CuMnO3 [R-3]
functional: PBE+U
lattice constant a: 5.029 Å
lattice constant c: 13.78 Å

BST 50/50 (BaSrTi2O6) [Fm-3m]
functional: PBEsol
lattice constant a: 7.885 Å
density: 5.646 g/cm³
mean distance to the nearest neighbour: 2.135 Å

NbBGe2 [R3m], at 5 GPa
functional: PBEsol
lattice constant a: 3.152 Å
lattice constant c: 20.21 Å
density: 7.131 g/cm³
mean distance to the nearest neighbour: 2.348 Å
shortest distance from B to its first shell of neighbours: 2.200 Å
longest distance from B to its first shell of neighbours: 2.262 Å

hexagonal Fe3Sn, -0.5% biaxial strain in the (0001) plane
functional: PBE
lattice constant a: 5.436 Å
lattice constant c: 4.326 Å
density: 8.586 g/cm³
mean distance to the nearest neighbour: 2.530 Å
shortest distance from Sn to its first shell of neighbours: 2.722 Å
longest distance from Sn to its first shell of neighbours: 2.760 Å
experiment: unstrained Fe3Sn (P63/mmc): a = 5.464, c = 4.353 Å (powder, X-ray diffraction)

Co2InSb [C2/m], -4.5% biaxial strain in the (100) plane
functional: PBEsol
lattice constant a: 12.83 Å
lattice constant b: 3.955 Å
lattice constant c: 4.874 Å
density: 9.632 g/cm³
mean distance to the nearest neighbour: 2.480 Å
shortest distance from Sb to its first shell of neighbours: 2.471 Å

Si5C7 [Cm], -1% biaxial strain in the (010) plane
functional: r2SCAN
lattice constant a: 12.57 Å
lattice constant b: 2.773 Å
lattice constant c: 7.212 Å
density: 3.015 g/cm³
mean distance to the nearest neighbour: 1.700 Å
shortest distance from Si to its first shell of neighbours: 1.783 Å

La2CrNiO6 [R-3]
functional: PBEsol
lattice constant a: 5.492 Å
lattice constant c: 13.05 Å
density: 7.082 g/cm³
mean distance to the nearest neighbour: 2.018 Å

ScInN2 [P4/mmm], -0.5% uniaxial strain along [110]
functional: r2SCAN
lattice constant a: 3.232 Å
lattice constant c: 4.631 Å
density: 6.446 g/cm³
mean distance to the nearest neighbour: 2.278 Å
shortest distance from Sc to its first shell of neighbours: 2.278 Å
longest distance from Sc to its first shell of neighbours: 2.315 Å

Pb2HfTiO6 [I4mm]
functional: PBEsol
lattice constant a: 5.656 Å
lattice constant c: 8.186 Å
density: 9.343 g/cm³
mean distance to the nearest neighbour: 2.059 Å

KScHf2O6 [P4/mmm]
functional: PBE
lattice constant a: 4.056 Å
lattice constant c: 8.182 Å
density: 6.624 g/cm³
mean distance to the nearest neighbour: 2.184 Å

Ni4In3Al3 [P2/m]
functional: PBE
lattice constant a: 5.172 Å
lattice constant b: 4.202 Å
lattice constant c: 7.389 Å
density: 6.828 g/cm³
mean distance to the nearest neighbour: 2.480 Å
β of the conventional cell: 90.31 °

HfTiN2 [P3m1], +1% uniaxial strain along [1-100]
functional: PBEsol
lattice constant a: 3.116 Å
lattice constant c: 14.95 Å
density: 10.14 g/cm³
mean distance to the nearest neighbour: 2.167 Å
shortest distance from N to its first shell of neighbours: 2.124 Å
longest distance from N to its first shell of neighbours: 2.241 Å

CuBiSbCl [P3m1], at 0.5 GPa
functional: PBE+D3(BJ)
lattice constant a: 4.003 Å
lattice constant c: 8.327 Å
density: 6.175 g/cm³
mean distance to the nearest neighbour: 2.553 Å
shortest distance from Cl to its first shell of neighbours: 2.386 Å
longest distance from Cl to its first shell of neighbours: 2.386 Å

GaAl2As3 [P3m1], +1.2% biaxial strain in the (0001) plane
functional: PBEsol
lattice constant a: 4.071 Å
lattice constant c: 9.782 Å
density: 4.122 g/cm³
mean distance to the nearest neighbour: 2.465 Å
shortest distance from Al to its first shell of neighbours: 2.460 Å
longest distance from Al to its first shell of neighbours: 2.480 Å

ZrPtSi [Pnma]
functional: PBE
lattice constant a: 6.652 Å
lattice constant b: 3.924 Å
lattice constant c: 7.608 Å
density: 10.52 g/cm³
mean distance to the nearest neighbour: 2.588 Å
shortest distance from Zr to its first shell of neighbours: 2.775 Å
experiment: a = 6.597, b = 3.902, c = 7.539 Å (quoted from experiment, on the paper's own axes)

Ge3Br2I4 [P-3m1]
functional: rev-vdW-DF2
lattice constant a: 4.170 Å
lattice constant c: 20.17 Å
density: 4.840 g/cm³
mean distance to the nearest neighbour: 2.958 Å
shortest distance from Ge to its first shell of neighbours: 2.864 Å
longest distance from Ge to its first shell of neighbours: 3.006 Å